Computed values

With r2SCAN meta-GGA, we obtain for perovskite-type GdRh₃B a total magnetic moment per atom of 1.3 μ_B/atom. As measured, GdRh3B (Pm-3m) has a saturation moment per atom of 1.374 μB (cubic perovskite, ceramic, 2 K, isothermal magnetisation).

Calculations on Cs₂HfO₃ (Cmcm, orthorhombic) with r²SCAN+rVV10 yield an elastic shear modulus of 23 GPa and a Young's modulus of elasticity of 60 GPa.

Calculations on ordered InSe₀.₅S₀.₅ (R3m, rhombohedral) with r²SCAN+rVV10 yield a density ρ of 5.07 g cm⁻³, an energy relative to the most stable decomposition products of 13 meV/atom and an atomization energy per atom of 3.44 eV/atom.

Calculations on the AlHf₃N₂(10-10) surface (P6₃/mmc, hexagonal) with RPBE yield an adsorption energy of atomic hydrogen at the GGA-RPBE level of -0.73 eV.

Calculations on OsPt₁₅B₁₆ (Cm, monoclinic) with r2SCAN meta-GGA yield a B0 of 202 GPa.

Calculations on Y2VSbO7 (Imma) with r²SCAN+U yield a formation energy from the elements of -3.0 eV/atom.

With r2SCAN meta-GGA, we obtain for CsC₂N₅ (C2/c, monoclinic) a density ρ of 2.72 g cm⁻³, an energy relative to the most stable decomposition products of 246 meV/atom and an atomization energy per atom of 4.93 eV/atom.

Calculations on AgNb₂Te₄ (Pm, monoclinic) with r²SCAN+rVV10 yield a total magnetic moment per atom of 0.0 μ_B/atom.

With the study of doping limits (r²SCAN+rVV10, against HSE06's band edges), we obtain for BaYCuS₃ (Cmcm, orthorhombic) an n-type dopability limit below the conduction-band minimum (CBM) of 0.32 eV and an EF − EV at the p-type doping limit of -0.37 eV.

Calculations on 9R-barium manganese trioxide with r²SCAN+U yield a calculated smallest valence-to-conduction band separation at the same k-point of 2.40 eV.

Calculations on the Ca₉Si₅(11-20) surface (P6₃/m, hexagonal) with r2SCAN meta-GGA yield a non-dissociative CH₄ adsorption energy with the r2SCAN functional of -0.16 eV.

With r²SCAN+rVV10, we obtain for BaBiO₂(NO₃) (Cm, monoclinic) a formation energy from the elements of -1.5 eV/atom.

With r2SCAN meta-GGA, we obtain for Hf5NbC5 (C2/m) a total magnetic moment per atom of 0.0 μ_B/atom.

Calculations on ScZr12In3 (P4/mmm) with r2SCAN meta-GGA yield a volume of 23 A^3/atom.

With r2SCAN meta-GGA, we obtain for the ScAl₂Si(113) surface (P4/mmm, tetragonal) a specific surface energy of 1.0 J/m2.

With r²SCAN+rVV10, we obtain for the NiOsSb₆(010) surface (C2/m, monoclinic) (NSP calculation) a specific surface energy of 1.0 J/m2.

Calculations on V₃₂C₁₅O (C2, monoclinic) (NSP calculation) with r2SCAN meta-GGA yield a formation energy from the elements of -0.6 eV/atom.

With r2SCAN meta-GGA, we obtain for the Zr₆Rh₇Al₁₆(211) surface (Fm-3m, cubic) a specific surface energy of 2.0 J/m2.

Calculations on K₂SeO₃ (P-3, trigonal) with r²SCAN+rVV10 yield a volume of 18 A^3/atom.

Calculations on PtAg₅ (C2/m, monoclinic) with r2SCAN meta-GGA yield a mean surface energy of the equilibrium morphology of 1.06 J/m2, an area fraction of the dominant facet family in the Wulff shape of 30 %, a flatness of the equilibrium crystal habit of 1.02, an elongation ratio of the Wulff shape of 1.02, an ECS sphericity of 0.93 and an energy of formation of a 5 nm nanocrystal of 0.122 eV/atom.

With r2SCAN meta-GGA, we obtain for LaNi₃B (Imma, orthorhombic) an elastic shear modulus of 51 GPa and a Young's modulus of elasticity of 135 GPa.

Calculations on Cu₁₆Hg₇ReSi₈Te₂₄S₈ (Cm, monoclinic) with r2SCAN meta-GGA yield a density ρ of 6.27 g cm⁻³, an energy relative to the most stable decomposition products of 105 meV/atom, an atomization energy per atom of 3.11 eV/atom and a DOS at EF of 0.04 per eV per atom.

Calculations on MgIn₂S₄ (magnesium thioindate) (C2/m, monoclinic) with r²SCAN+rVV10 yield a mean sound velocity (Debye average) of 3.20 km s⁻¹, a highest acoustic velocity v_max over all propagation directions of 5.58 km s⁻¹, a lowest elastic wave velocity along any direction of 2.49 km s⁻¹, an acoustic impedance Z (polycrystal) of 21.2 MRayl and a Cahill minimum thermal conductivity κ_min at 300 K of 0.72 W m-1 K-1.

With r2SCAN meta-GGA, we obtain for the TaFeB₃(131) surface (Cmcm, orthorhombic) (remark: on (131), O next to Ta, H to B and Ta) a DFT-r2SCAN reaction barrier for H₂O dissociation from the adsorbed molecular precursor of 0.74 eV and a TS energy for H₂O bond scission calculated with the r2SCAN meta-GGA of -0.126 eV.

With the RPA on the bulk modulus (on r²SCAN's orbitals), we obtain for ZrGeO₄ (zirconium orthogermanate) (I4₁/a, tetragonal) a RPA bulk modulus of 236 GPa. Experiment gives ZrGeO4 (I41/a) a bulk modulus of 238 GPa.

With r²SCAN+U, we obtain for CsNiFeF₆ (Imma, orthorhombic) a formation energy from the elements of -2.7 eV/atom.

With r²SCAN+U, we obtain for the NaCrSi₂O₆(100) surface (C2/c, monoclinic) a specific surface energy of 1.4 J/m2.

Calculations on Ti₅CoSb₂ (I4/mcm, tetragonal) with r2SCAN meta-GGA yield a largest atomic magnetic moment of 0.88 Bohr magnetons, a μ_0M_s of 0.23 T, a Fermi-level spin polarization magnitude of 1 % and a ferromagnetic stabilization energy relative to the lowest competing magnetic order of 5 meV per magnetic atom.

With r2SCAN meta-GGA, we obtain for HfRhCu₂ (I4/mmm, tetragonal) a formation energy from the elements of -0.5 eV/atom.

With r2SCAN meta-GGA, we obtain for Cs₅GeAs₃ (Pnma, orthorhombic) a formation energy from the elements of -0.6 eV/atom.

With r²SCAN+rVV10, we obtain for Y3Cu2Ga (P-3m1) a volume of 21 A^3/atom.

With r²SCAN+rVV10, we obtain for AgAl₃P₂Te₂ (P-4m2, tetragonal) a volume of 25 A^3/atom.